Simulation summary

According to PET-OMat-S (machine-learned potential), InSnO$_3$ (P$\bar{3}$1m) ((0001) in-plane biaxial strain of -2.4%) has an average volume per atom of 17.4 A^3/atom.
According to DFT (r2SCAN), ordered Cs$_{1.5}$Na$_{1.5}$As (P3m1) has an average volume per atom of 38.9 A^3/atom.
According to MACE-MPA-0+D3(BJ) (machine-learned potential), C$_{22}$H$_{18}$N$_4$O$_6$S$_2$ (P2$_1$/c) has an average volume per atom of 10.5 A^3/atom. In experiments on C22H18N4O6S2 (P21/c), the volume is 9.99 Å³/atom (123 K, diffraction).
At the DFT (r2SCAN) level, NaAgMnTe$_2$ (Cm) shows an average volume per atom of 27.6 A^3/atom.
According to SCAN+rVV10, BaPb$_2$Te$_3$ (P$\bar{3}$m1) has an average volume per atom of 37.0 A^3/atom.
At the DFT (r2SCAN) level, TiCrP (P$\bar{6}$2m) ((0001) in-plane biaxial strain of +0.8%) shows an average volume per atom of 12.8 A^3/atom. In experiments on unstrained TiCrP (P-62m), the volume is 12.96 Å³/atom (diffraction).
At the DFT (LDA) level, CuAu-ordered copper gallium sulfide (P$\bar{4}$m2) shows an average volume per atom of 17.8 A^3/atom. In experiments on CuGaS2 (I-42d), the volume is 18.72 Å³/atom (diffraction).
According to rev-vdW-DF2, PO2 (Im-3) has an average volume per atom of 14.8 A^3/atom.
At the PET-MAD-S 1.6 (machine-learned potential) level, cubic ScPb$_2$TaO$_6$ (Fm$\bar{3}$m) (under 12 GPa pressure) shows an average volume per atom of 12.6 A^3/atom.
At the DFT (r2SCAN) level, SrHOCl (C2/m) shows an average volume per atom of 18.7 A^3/atom.
At the DFT (PBEsol) level, Zr$_4$MoGa$_3$ (I4/mcm) (under 16 GPa pressure) shows an average volume per atom of 16.5 A^3/atom.
At the DFT (r2SCAN) level, triuranium octoxide (U$_3$O$_8$) (P$\bar{6}$2m) shows an average volume per atom of 15.1 A^3/atom. When U3O8 (C222) is measured, the volume is 15.08 Å³/atom (diffraction).
At the GFN1-xTB (tight binding) level, Ga2InPAs2 (P3m1) (-1.5% biaxial strain in the (0001) plane) shows an average volume per atom of 23.7 A^3/atom.
According to PET-OMat-S (machine-learned potential), MnFe$_6$Ni$_7$ (P4/mmm) has an average volume per atom of 11.2 A^3/atom.
According to DFT (PBEsol), θ-Al2Cu (I4/mcm) (-2.25% uniaxial strain along [100]) has an average volume per atom of 14.4 A^3/atom. As measured, unstrained Al2Cu (I4/mcm) has a volume of 14.96 Å³/atom (diffraction).
According to SevenNet-0 (machine-learned potential), Ni9ZnSn2 (P4/mmm) has an average volume per atom of 12.4 A^3/atom.
According to DFT (PBEsol), Ga$_4$NP$_2$As (Cm) (ε_[001] = +3%, uniaxial) has an average volume per atom of 18.4 A^3/atom.
At the WC level, cassiterite (tin dioxide) ((100) in-plane biaxial strain of +1.5%) shows an average volume per atom of 12.7 A^3/atom. When unstrained SnO2 (P42/mnm) is measured, the volume is 11.97 Å³/atom (diffraction).
According to rVV10, C6H14S5 (C2) (at 3 GPa) has an average volume per atom of 9.8 A^3/atom.
According to DFT (PBEsol), ordered CuBS$_{0.5}$Se$_{1.5}$ (P1) (remark: doubtful: it relaxed to a cell whose proportions differ from the given one's by over 8%) has an average volume per atom of 15.8 A^3/atom.
At the DFT (r2SCAN) level, Au$_2$HfSe$_3$ (C2/m) shows an average volume per atom of 24.0 A^3/atom.
According to optB88-vdW, BaPb3 (R-3m) (-0.8% biaxial strain in the (0001) plane) has an average volume per atom of 36.3 A^3/atom.
According to HISS, CaNi2GeSi (P4/nmm) has an average volume per atom of 15.3 A^3/atom.
According to r2SCAN+D3(BJ), CaPt2ZnSn (P4/nmm) has an average volume per atom of 19.8 A^3/atom.